{"formula": "tungsten ditelluride (WTe2)", "case": "2D form, in-plane εxx = εyy = +1.6%", "xc": "PBE", "N(E) within ~0.2 eV of EF [states/eV per atom]": 0.149}
{"formula": "ordered Ge1.5Si1.5N4", "sg": "R3", "xc": "PET-OMAD-S (machine-learned potential)", "enthalpy of formation [eV per atom]": -0.6}
{"formula": "hafnium silicate (HfSiO4)", "sg": "P6_3mc", "xc": "LDA", "remark": "doubtful", "harmonic average of the effective mass of holes over crystal directions [m0]": 2.150}
{"formula": "NaCl-type silver chloride", "case": "(001) in-plane biaxial strain of +0.5%", "experiment": "unstrained AgCl (Fm-3m): volume 21.33 Å³/atom (diffraction)", "xc": "PET-MAD-S 1.6 (machine-learned potential)", "volume [Å³/atom]": 22}